DFT results

formula	space group	system	theory	remark	result	experimental value
NbICl3	Imm2	-	r2SCAN	-	r2SCAN electronic dielectric constant 6.67	-
EuRhB	I4/mmm	-	PBE	-	magnetic moment per atom 0.00 Bohr magnetons per atom	-
TbPtGe2	Immm	-	r2SCAN	4f moments left out	magnetic moment per atom 0.00 Bohr magnetons per atom	-
Th3Co2Ge7	Cmmm	-	r2SCAN	-	magnetic moment per atom 0.00 Bohr magnetons per atom	-
Fe2SiS4	Fd-3m	non-spin-polarized	r2SCAN	-	theoretical density 4.17 g/cc; cohesive energy 4.08 eV per atom	-
TaRuSb	F-43m	-	HSE06	-	theoretical bandgap energy 1.30 eV	-
Zr2Nb3GaSn3	P63/mcm	-	PBE	-	magnetic moment per atom 0.00 Bohr magnetons per atom	-
RbScO2	R-3m	-	r2SCAN+U	-	cell volume per atom 16.5 Å3/atom	RbScO2 (P63/mmc): volume = 14.63 Å³/atom (diffraction)
LiBH4	I-4	-	r2SCAN	-	ΔHf -0.35 eV per atom	LiBH4 (Pnma): formation enthalpy = -44.6 kcal/mol (single crystal, 298 K)
U2RuSb4	P-4m2	-	r2SCAN+rVV10	-	cell volume per atom 25.5 Å3/atom	-
AlVN2	P63/mmc	-	r2SCAN	-	theoretical density 5.30 g/cc; E_compound − E_competing phases 127 meV/atom; cohesive energy 5.83 eV per atom	-
Cs3YF6	I4/mmm	-	r2SCAN	-	magnetic moment per atom 0.00 Bohr magnetons per atom	-
MgMn2B2	P4/mbm	-	r2SCAN	-	ΔHf -0.08 eV per atom	-
U4Os7Si6	Im-3m	-	PET-OMat	-	isochoric thermal pressure coefficient γV (ML potential, 300 K) 4.16 MPa/K	-
Sr3Si2O7	I4/mmm	-	PBE	-	theoretical direct band gap 4.06 eV	-
B2 KF	-	start: r²SCAN	G₀W₀@r2SCAN	-	lowest direct Eg^QP (G0W0 from r2SCAN) 11.25 eV; energy difference between the lowest direct and fundamental quasiparticle gaps (G₀W₀, r²SCAN starting point) 0.04 eV	KF (Fm-3m): band gap = 10.8 eV